First-principles data

Crystal & Space group & System & Functional & Remark & Enthalpy of formation [eV per atom] & expt. \\
\hline
Li$_2$CdSnPb$_2$ & No. 160 & - & DFT (PBE) & - & -0.13 & - \\
HfSn$_3$O$_8$ & No. 115 & - & DFT (PBEsol) & doubtful: it includes the strain energy of another functional's geometry & -2.16 & - \\
FeCoNi2B2 & Fmm2 & - & DFT-LDA & doubtful: it includes the strain energy of another functional's geometry & -0.30 & - \\
Ir4GeSi3 & R3 & - & SevenNet-0 (machine-learned potential) & - & -0.53 & - \\
chalcopyrite CuGaSe2 & I-42d & - & DFT (PBE) & - & -0.49 & formation enthalpy = -316.6 kJ/mol \\
ZnGeS2 & No. 166 & - & PET-OMat-S (machine-learned potential) & - & -0.35 & - \\
CuIr & No. 187 & - & SCAN & - & 0.13 & - \\
Pb$_2$SnZrO$_6$ & No. 123 & - & MACE-MPA-0 (machine-learned potential) & - & -2.02 & - \\
tungsten monophosphide (WP) & No. 186 & - & r2SCAN meta-GGA & - & 0.15 & - \\
magnesium ditantalate (MgTa$_2$O$_6$) & No. 113 & - & DFT (PBEsol) & - & -2.94 & - \\
ordered ZnS$_{0.6}$Se$_{0.4}$ & No. 119 & - & revTPSS & doubtful: it includes the strain energy of another functional's geometry & -0.68 & - \\
TiSnTaS$_6$ & - & two-dimensional crystal & optB88-vdW & - & -1.01 & - \\
Mn6IrNiN2 & P4/mmm & - & DFT-LDA & - & -0.35 & - \\
RuAl$_2$ & No. 164 & - & SevenNet-0 (machine-learned potential) & - & -0.46 & - \\
CuCd$_3$Zn$_2$O$_6$ & No. 156 & - & DFT-LDA & doubtful: it includes the strain energy of another functional's geometry & -1.09 & - \\
RuCuAl$_4$ & No. 97 & - & r2SCAN meta-GGA & doubtful: it includes the strain energy of another functional's geometry & -0.32 & - \\
La$_2$Cu$_2$In & No. 127 & - & PBE+D3 & - & -0.30 & - \\
Ca$_2$Pb$_3$Ge$_3$ & No. 115 & - & PET-MAD-S 1.6 (machine-learned potential) & - & -0.20 & - \\
Cs2AuPBr6 & P4/mmm & - & WC & doubtful: it includes the strain energy of another functional's geometry & -1.09 & - \\
Cs$_2$Nb$_2$I$_3$Br$_3$ & No. 38 & - & DFT-LDA & - & -1.30 & - \\
Cd3BeS3Se & R3m & - & PET-OMAD-S (machine-learned potential) & - & -0.68 & - \\
TaW$_3$Se$_5$Te$_3$ & No. 6 & - & PBE+D3(BJ) & - & -0.41 & - \\
AlB2-type CaGa2 & P6/mmm & - & DFT-LDA & doubtful: it relaxed to a cell whose proportions differ from the given one's by over 8% & -0.54 & CaGa2 (P63/mmc): formation enthalpy = -116 kJ/mol, or -0.402 eV per atom (give or take 0.05, at 298 K, by liquid-gallium solution calorimetry) \\
ordered Al$_{0.5}$Ga$_{0.5}$As & No. 6 & - & PET-OMAD-S (machine-learned potential) & - & -0.36 & - \\